DFT results

| Compound | Space group | Method | Result | observed |
|---|---|---|---|---|
| Cs$_{2}$AgSbTe$_{4}$ | Fddd | r2SCAN | net magnetization 0.0 Bohr magnetons per atom | - |
| La$_{4}$Ti$_{3}$O$_{12}$ | R$\bar{3}$ | Boltzmann equation in r2SCAN | off-diagonal share of the lattice thermal conductivity at room temperature from r2SCAN Boltzmann transport 23.44 %; r2SCAN Boltzmann-transport lattice thermal conductivity anisotropy (highest/lowest direction) at room temperature 1.09; lowest directional κ$_{L}$ at room temperature (r2SCAN, phonon BTE) 2.65 W/m-K; mean relative spectral width of the phonon modes at room temperature from Boltzmann transport theory at the r²SCAN level 3.28 %; r2SCAN BTE lattice thermal conductivity at room temperature, averaged over x, y and z 2.80 W/m-K | - |
| K$_{2}$PbF$_{6}$ (potassium hexafluoroplumbate(IV)) | P$\bar{3}$m1 | r2SCAN0 | formation energy per atom -2.6 eV atom⁻¹ | - |
| NaNbSiO5 | P21/c | r2SCAN with the gap of HSE06, with independent particles | optical constant k of the film at 193 nm 1.18; film n at 193 nm 2.22 | - |
| AgAlS$_{2}$ (silver thioaluminate) | P3m1 | r2SCAN+rVV10 | calculated electronic band gap 2.3 eV | AgAlS2 (I-42d): band gap 3.19 eV (single crystal, 300 K, thermoreflectance) |
| Ca$_{3}$Hf$_{2}$Ge$_{2}$Mo$_{3}$O$_{20}$ | C2/c | HSE06 | calculated minimum direct band gap 4.66 eV; ρ 5.80 g/cm^3; decomposition energy (negative if stable) 36 meV atom⁻¹ | - |
| CsBaP | Pbcn | r2SCAN+rVV10 | ρ 4.40 g/cm^3; decomposition energy (negative if stable) 34 meV atom⁻¹; cohesive energy per atom 3.07 eV atom⁻¹ | - |
| InPaO$_{4}$ | P4/mmm | HSE06 | atomic volume 12 Å³ per atom | - |
| Mo$_{2}$Si | I4/mcm | r2SCAN | modulus of elasticity in shear 129 GPa; Young's modulus 333 GPa | - |
| MgInAlS$_{4}$ | I$\bar{4}$ | r2SCAN+rVV10 | K$_{0}$ 40 GPa | - |
| 1T-rhodium ditelluride | - | vdW-DF-cx | formation energy per atom -0.4 eV atom⁻¹ | - |
| Mo$_{3}$O$_{7}$F$_{2}$ | Amm2 | PBEsol | modulus of elasticity in shear 89 GPa; Young's modulus 231 GPa | - |